BiSbS3, sheet; HSE06@PBE; theoretical band gap: 1.4 eV
monoclinic InGa₅Te₆ (No. 8); HSE06@PBE; theoretical band gap: 0.9 eV
trigonal InGa₃Te₂Se₂ (No. 156), external pressure of 1 GPa; HSE06 hybrid DFT (remark: doubtful: the step to a band edge, which was taken from another method's bands, may not hold here); theoretical band gap: 0.5 eV
C (Fd-3m), +2% biaxial strain in the (001) plane, other dimensions held; GW (G₀W₀@PBE); theoretical band gap: 4.9 eV; vs experiment: unstrained C (diamond, Fd-3m): band gap 5.5 eV
monoclinic AgH₄AsO₄ (No. 10); HSE06@PBE; theoretical band gap: 2.4 eV
tetragonal Mg₂SnCdO₄ (No. 107); mBJ; theoretical band gap: 1.8 eV
ScSb₃Se₂Te₄, 2D form, uniaxial strain of +2.4% in the sheet plane, transverse to the shortest primitive vector; HSE06 hybrid DFT; theoretical band gap: 1.2 eV
rhombohedral RbLuSe₂ (No. 166), +3% [0001] uniaxial strain; HSE06 hybrid DFT; theoretical band gap: 2.8 eV
orthorhombic AlB₅N₆ (No. 38); HSE06@PBE; theoretical band gap: 4.7 eV
rhombohedral InAlSb₂ (No. 160); RPBE; theoretical band gap: 0.3 eV
monoclinic SnGeSe₄ (No. 5); DFT-LDA; theoretical band gap: 0.0 eV
monoclinic Pd₄GeSi₃ (No. 6), biaxially strained by -3% in the (010) plane; DFT (PBE); theoretical band gap: 0.0 eV
GeSe, 2D form, biaxial in-plane strain ε = +0.5%; DFT (PBEsol); theoretical band gap: 0.9 eV
orthorhombic WMoO₆ (No. 25), biaxially strained by +1% in the (010) plane; mBJ; theoretical band gap: 1.0 eV
rhombohedral CsBrF₆ (No. 148); GW (G₀W₀@PBEsol); theoretical band gap: 7.1 eV
FeB4 (Pnnm); revTPSS; theoretical band gap: 0.0 eV; vs experiment: band gap 0 eV (a metal, no gap)